{"compound": "UOs2", "space_group": "Fd-3m", "method": "r2SCAN meta-GGA", "largest atom-resolved magnetic moment [μB]": 1.90, "μ0M [T]": 0.44, "abs(P(EF)) [%]": 54, "E(lowest non-FM order) − E(FM) [meV per magnetic atom]": 36}
{"compound": "Rb20Ge5O4", "space_group": "I222", "method": "r2SCAN meta-GGA", "largest atom-resolved magnetic moment [μB]": 0.05, "μ0M [T]": 0.01, "abs(P(EF)) [%]": 5}
{"compound": "Ba2Te", "space_group": "Pnma", "method": "r2SCAN meta-GGA", "largest atom-resolved magnetic moment [μB]": 0.07, "μ0M [T]": 0.00, "abs(P(EF)) [%]": 93}
{"compound": "Ti2TaW", "space_group": "F-43m", "method": "r2SCAN meta-GGA", "largest atom-resolved magnetic moment [μB]": 0.98, "μ0M [T]": 0.35, "abs(P(EF)) [%]": 30, "E(lowest non-FM order) − E(FM) [meV per magnetic atom]": 60}
{"compound": "Li4ON2", "space_group": "P4/mmm", "method": "r2SCAN meta-GGA", "largest atom-resolved magnetic moment [μB]": 0.39, "μ0M [T]": 0.00, "E(lowest non-FM order) − E(FM) [meV per magnetic atom]": -24}
{"compound": "Ta3Nb3V2Ir8Ge8", "space_group": "Pm", "method": "r2SCAN meta-GGA", "largest atom-resolved magnetic moment [μB]": 1.90, "μ0M [T]": 0.00, "abs(P(EF)) [%]": 0.00, "E(lowest non-FM order) − E(FM) [meV per magnetic atom]": -9}
{"compound": "Ba3SrCa3", "space_group": "R3", "method": "r2SCAN meta-GGA", "largest atom-resolved magnetic moment [μB]": 0.08, "μ0M [T]": 0.00, "abs(P(EF)) [%]": 0.00, "E(lowest non-FM order) − E(FM) [meV per magnetic atom]": -43}
{"compound": "MnFeO2", "space_group": "P-4m2", "method": "r²SCAN+U", "largest atom-resolved magnetic moment [μB]": 4.03, "μ0M [T]": 0.23, "E(lowest non-FM order) − E(FM) [meV per magnetic atom]": -155}
{"compound": "hexagonal silver nickelate", "space_group": "P63/mmc", "method": "r2SCAN meta-GGA", "largest atom-resolved magnetic moment [μB]": 0.98, "μ0M [T]": 0.26, "abs(P(EF)) [%]": 100, "E(lowest non-FM order) − E(FM) [meV per magnetic atom]": 13, "observed": "AgNiO2 (2H hexagonal, charge-ordered sqrt3 x sqrt3 cell, P6322): ordered moment 1.522 μB (for Ni, 4 K, neutron powder diffraction)"}
{"compound": "In4WO5", "space_group": "I4/m", "method": "r²SCAN+rVV10", "largest atom-resolved magnetic moment [μB]": 0.24, "μ0M [T]": 0.00, "abs(P(EF)) [%]": 0.00, "E(lowest non-FM order) − E(FM) [meV per magnetic atom]": -22}
{"compound": "α-nickel monosulfide", "method": "r2SCAN meta-GGA", "largest atom-resolved magnetic moment [μB]": 1.22, "μ0M [T]": 0.00, "E(lowest non-FM order) − E(FM) [meV per magnetic atom]": -277, "observed": "ordered moment 1.7 μB (nickel arsenide structure, for Ni, low-temperature antiferromagnetic phase)"}
{"compound": "Ni6CrO8", "space_group": "P-4m2", "method": "r²SCAN+U+rVV10", "largest atom-resolved magnetic moment [μB]": 1.67, "μ0M [T]": 0.00, "abs(P(EF)) [%]": 0.00, "E(lowest non-FM order) − E(FM) [meV per magnetic atom]": -43}
{"compound": "ZrCd", "space_group": "P4/mmm", "method": "r2SCAN meta-GGA", "remark": "the magnetic order is undecided", "largest atom-resolved magnetic moment [μB]": 0.49, "μ0M [T]": 0.00, "abs(P(EF)) [%]": 0.00, "E(lowest non-FM order) − E(FM) [meV per magnetic atom]": -3.5}
{"compound": "CuFe2P2N5", "space_group": "Cmc21", "method": "r²SCAN+rVV10", "largest atom-resolved magnetic moment [μB]": 3.04, "μ0M [T]": 0.00, "E(lowest non-FM order) − E(FM) [meV per magnetic atom]": -142}
{"compound": "Sc3Mg7N2", "space_group": "R-3m", "method": "r2SCAN meta-GGA", "largest atom-resolved magnetic moment [μB]": 0.27, "μ0M [T]": 0.00, "abs(P(EF)) [%]": 0.00, "E(lowest non-FM order) − E(FM) [meV per magnetic atom]": -27}
{"compound": "NaN", "space_group": "Pnma", "method": "r2SCAN meta-GGA", "largest atom-resolved magnetic moment [μB]": 0.35, "μ0M [T]": 0.00, "E(lowest non-FM order) − E(FM) [meV per magnetic atom]": -70.1}